Calculated properties

compound	space group	theory	remark	result	experiment
Hf2 Hg1	I4/mmm	DFT-PBEsol	-	resistivity at 300 K 54.2 μΩ cm	-
Cd1 Li1 P1	P63mc	DFT-r2SCAN	-	magnetic moment 0.00 μB/atom	-
Ruddlesden-Popper Ba2SnO4	-	DFT-r2SCAN	-	hole mass in the heaviest direction 2.66 mₑ; holes' distance to the next band at their edge 0.73 eV; electrons' least distance to the next band, among the states near their edge 1.11 eV; holes' least distance to the next band, among the states near their edge 0.15 eV; distance from the electrons' edge to the other spin's 0.00 eV; distance from the holes' edge to the other spin's 0.00 eV	-
Ba1 Sb2 Zn1	P4/nmm	r²SCAN+rVV10, for the best-conducting or the mean polarisation	above a zero of ε1 at 1.64 eV that is too damped to count	energy of the lowest plasmon for the best-conducting or the mean polarisation 11.97 eV	-
KGe5As5P2	Pmc21	r²SCAN, of the electrons alone, at long wavelengths	-	birefringence 1.079; refractive index 2.781	-
L12 YbTl3	-	anisotropic Eliashberg theory in PBEsol	-	superconducting temperature by anisotropic Eliashberg theory 0.4 K	-
Ag1 Br2 Li1	I-42d	r²SCAN+rVV10	-	density-of-states mass of the electrons 0.36 mₑ; electron mass in the lightest direction 0.36 mₑ; electron mass in the heaviest direction 0.38 mₑ; electrons' distance to the next band at their edge 2.13 eV; density-of-states mass of the holes 2.86 mₑ; hole mass in the lightest direction 2.06 mₑ	-
Bi1 Rb1 Te3 Zn1	Cmcm	r²SCAN+rVV10	-	volume 34.5 Å³/atom	-
Cu1 Lu3 S7 Si1	P63	DFT-r2SCAN	-	volume 19.4 Å³/atom	-
O3 Sr1 Te1	R3m	DFT-HSE06	-	volume 18.9 Å³/atom	O3 Sr1 Te1 (C2): volume 17.89 Å³/atom (295 K, diffraction)
Ba1 Be1 Sn3	Pm-3m	DFT-r2SCAN	-	width of the hyperbolic range of photon energy 0.00 eV; chroma C* 7; lightness L* 90; redness a* 1; yellowness b* 7; least plasma energy over polarisations 6.36 eV	-
Cs1 F6 Ta1	Pa-3	DFT-r2SCAN	-	volume 19.2 Å³/atom	-